## NiCuSbS3 (P2_12_12_1), (010) facet, 11.1 Å film
LDA results
ionization potential (IP): 5.09 eV

## laurionite-type SrHOI
HSE06 results
mean atomic volume: 22.6 Å^3/atom

## Ni4CoFeS8 (I-4m2), V_S⁰ center (next to 1 Co and 3 Ni), 28-atom cell, from the pure elements
LDA results
remark: doubtful: it includes the strain energy of another functional's geometry
formation energy E_f: 2.73 eV

## FeNb2O6 (C2/m)
HISS results
calculated bandgap: 4.20 eV
experiment: FeNb2O6 (columbite, Pbcn): optical gap 2.08 eV (Fe2+ to Nb5+ charge-transfer transition)

## SnPdSe4, V_Sn⁰ center in a sheet, 36-atom cell
HSEsol results
ionization potential (IP): 5.77 eV

## Co4Ni3 (P63/m), (0001) surface, 4.0 Å film
r2SCAN results
average nearest-neighbor distance: 2.376 Å
height difference between the highest and lowest nuclei in the film: 1.939 Å
separation of the closest pair of atoms: 2.370 Å

## W2NbGe2Si4 (Fmm2), Hf_Nb center, 1 in 4
r2SCAN results
density of states N(E) averaged over approximately E_F ± 0.4 eV: 0.209 states/eV per atom

## K2IrBr6 (C2/m), (001) surface, 17.8 Å film
HSE06 results
remark: doubtful
electron affinity: 5.69 eV

## AlB2P2As (C2), Sb substituting for P (next to 2 Al and 2 B), 1 in 12
PBEsol results
substitutional energy: 1.49 eV

## Ni3Mn (R-3m), (0001) facet, 10.1 Å film
PBEsol results
density of states N(E) averaged over approximately E_F ± 0.2 eV: 1.377 states/eV per atom
degree of spin polarisation around E_F: -14.73 %
highest spin moment of any atom: 3.410 μB

## Ga6Co5Fe (C2/m), Si_Ga center (next to 6 Co and 2 Fe), 1 in 12
HSE06 results
substitutional energy: -0.43 eV

## scheelite VLuO4, Se_O center, 12.5% Se
r2SCANh+SOC results
calculated largest energy gap near the Fermi level: 2.163 eV
calculated ε(lowest unoccupied) − ε(highest occupied): 2.163 eV
experiment: undoped VLuO4 (I41/amd): band gap 3.79 eV (normal-incidence reflectance maximum)

## Mg2B (P-3m1), (11-20) surface, 6.3 Å film
HSE06 results
density of states N(E) averaged over approximately E_F ± 0.2 eV: 0.289 states/eV per atom

## KAsS3 (P2_1), V_As⁰ center, 30-atom cell
BLYP+D3(BJ) results
cell spin magnetic moment: 1 μB
highest spin moment of any atom: 0.374 μB

## Cu2Ag3 (R-3m)
PET-OMat-S (machine-learned potential) results
remark: without LO-TO splitting
top zone-centre optical mode: 223 cm-1

## Ti2Ru (I4/mmm), Mo substituting for Ti, 1 in 18
r2SCAN-L results
density of states N(E) averaged over approximately E_F ± 0.4 eV: 0.881 states/eV per atom

## Cu2SiTe3 (Cc), (010) surface, 12.5 Å film
mBEEF results
remark: doubtful: it includes the strain energy of another functional's geometry
E_surf: 0.42 J/m2

## Pd2CoFe (I4/mmm), (100) facet, 7.5 Å film
TASK results
density of states N(E) averaged over approximately E_F ± 0.2 eV: 0.643 states/eV per atom
degree of spin polarisation around E_F: -69.33 %
highest spin moment of any atom: 3.489 μB

## In2Te (P-3m1), In_i⁰ center, 54-atom cell
r2SCAN results
maximum change in position of a host atom: 0.356 Å

## Sn3GeSSe7 (P3m1), S_Sn⁰ center (site 3 of 3), 48-atom cell
r2SCAN+D3(BJ) results
calculated largest energy gap near the Fermi level: 0.440 eV
calculated ε(lowest unoccupied) − ε(highest occupied): 0.440 eV

## MoReV2S8 (Pmm2), H_i⁰ center, 24-atom cell, from the pure elements
LDA results
remark: doubtful: it includes the strain energy of another functional's geometry
formation energy E_f: -0.31 eV

## Al4In4P6SbAs (Cm)
PBEsol results
ΔH_mix relative to In2Al2P3Sb (R3m) and In2Al2P3As (R3m): 2.616 meV per atom

## MgCaBa6, thin film exposing the (100) face, about 10 Å thick ({110} on the underlying tetragonal axes), with Li for the outermost Ca
HSE06 results
remark: doubtful: this k-mesh is coarse for a metal
work function Φ: 2.34 eV

## Ga3SeS2 (Cm), sheet, 1 layer
HSE06+D3(BJ) results
calculated bandgap: 3.21 eV